Simulation summary

tetragonal TlS (I4/mcm)
functional: r²SCAN
average volume per atom: 26.8 Å³/atom
experiment: volume 25.76 Å³/atom (diffraction)

OsSb$_{2}$ (Pnnm)
functional: AM05
average volume per atom: 21.2 Å³/atom
experiment: volume 21.24 Å³/atom (298 K, diffraction)

Cd$_{12}$Ge$_{17}$B$_{8}$O$_{58}$ (P-4)
functional: AM05
average volume per atom: 11.2 Å³/atom
experiment: volume 11.02 Å³/atom (293 K, diffraction)

Na2ZnGe2S6 (Cc)
functional: HSE
average volume per atom: 24.0 Å³/atom
experiment: volume 22.68 Å³/atom (293 K, diffraction)

RbFeMo$_{2}$O$_{8}$ (P-3m1)
functional: PBE+D3
remark: D3 may have made this false
average volume per atom: 18.2 Å³/atom

KAg$_{2}$PS$_{4}$ (I-42m)
functional: r2SCAN-L
average volume per atom: 22.7 Å³/atom
experiment: volume 22.56 Å³/atom (diffraction)

cesium silver indium chloride double perovskite (Fm-3m, #225)
functional: GGA-PBE
average volume per atom: 30.2 Å³/atom
experiment: volume 28.68 Å³/atom (213 K, diffraction)

sulvanite-type Cu$_{3}$NbSe$_{4}$
functional: vdW-DF-cx
average volume per atom: 22.0 Å³/atom

PrB6 (Pm-3m)
functional: r2SCAN0
average volume per atom: 10.1 Å³/atom
experiment: volume 10.00 Å³/atom (diffraction)

spinel CdFe$_{2}$O$_{4}$ (Fd-3m)
functional: PBE+D3
average volume per atom: 11.9 Å³/atom

3C-SiC
functional: HSE
average volume per atom: 10.3 Å³/atom
experiment: volume 10.35 Å³/atom (diffraction)

avicennite (Tl$_{2}$O$_{3}$)
functional: AM05
average volume per atom: 15.0 Å³/atom
experiment: volume 14.61 Å³/atom (diffraction)